DFT results

rhombohedral bismuth telluride (R3̄m, no. 166), freestanding sheet, 2 layers / CHGNet 0.3.0+D3(BJ) (machine-learned potential) / cleavage energy: 0.4 J/m^2
BiSbTe₃, Sn atom occupying a Bi lattice site in a sheet, 1 in 4 / r2SCAN (remark: doubtful: it includes the strain energy of another functional's geometry) / substitution energy E_sub: 0.4 eV
ordered Si₀.₅Sn₀.₅(1 1 0) surface (F4̄3m, no. 216), 8.6 Å film, hydrogen-capped / PBE / centre-to-centre vertical distance between the film's highest and lowest atoms other than hydrogen: 6.368 Å / closest contact distance among atoms other than hydrogen: 2.604 Å
cerium tritelluride (Cmcm, no. 63), freestanding sheet, 2 layers / PBE+D3(BJ) (remark: doubtful) / DOS within ~0.2 eV of EF: 1.594 states/eV per atom / spin polarisation in the vicinity of the Fermi level: 81.77 %
ZrSSe (P6₃mc, no. 186), neutral interstitial Se, 24-atom cell, from the pure elements / PBE+D3(BJ) / E_f: 0.5 eV
ordered Al₀.₂₅In₀.₂₅Ga₀.₅Sb (Pm, no. 6) / PBE / volume per atom: 32 A^3/atom
HgZnSSe (R3m), neutral Zn vacancy (next to 4 S), 48-atom cell, from the pure elements / r2SCAN (remark: doubtful: it includes the strain energy of another functional's geometry) / E_f: 3.5 eV
wurtzite gallium nitride (P6₃mc, no. 186), neutral interstitial Ga, 36-atom cell / PBE+D3(BJ) / total spin moment ms of the cell: 0.923 Bohr magnetons / largest local magnetic moment (spin contribution): 0.285 Bohr magnetons
CrTi₃N₄(0 1 0) surface (C2/m, no. 12), 4.4 Å film / r2SCAN (remark: doubtful: it includes the strain energy of another functional's geometry) / E_surf: 3.0 J/m^2
baddeleyite (zirconia) / AM05 / theoretical smallest direct gap: 3.639 eV [experimental value: smallest direct gap = 5.3 eV (monoclinic, electron energy loss spectroscopy)]
Ti₂N₂O(0 1 0) surface (Cc, no. 9), 10.2 Å film / r2SCAN / valence band maximum below the vacuum level: 6.5 eV
VMgSbO₆ (Cm, no. 8) / PBEsol / electron effective mass: 3.64 mₑ
ordered Ga₀.₅Al₀.₅P (P1, no. 1), neutral Ga vacancy (site 2 of 2), 32-atom cell / r2SCAN (remark: doubtful: the moment doesn't fit the electron count, so bands are partly filled on this k-mesh) / total spin moment ms of the cell: 2.89 Bohr magnetons / largest local magnetic moment (spin contribution): 0.230 Bohr magnetons
tungsten disulfide (P6₃/mmc, no. 194), freestanding sheet, 2 layers / LDA / valence band maximum below the vacuum level: 5.5 eV [experimental value: WS2 (R3m): ionisation energy = 5.74 eV (film, 1 layer)]
lithium metagermanate (Cmc2₁, no. 36) / rigid-ion Morse (force field) / volume per atom: 11 A^3/atom [experimental value: volume = 10.66 Å³/atom (diffraction)]
ordered Hf₀.₂₅Zr₀.₂₅Ti₀.₅Si₂ (Cm, no. 8), Ta atom occupying a Ti lattice site, 1 in 4 / r2SCAN+SOC / DOS within ~0.4 eV of EF: 0.300 states/eV per atom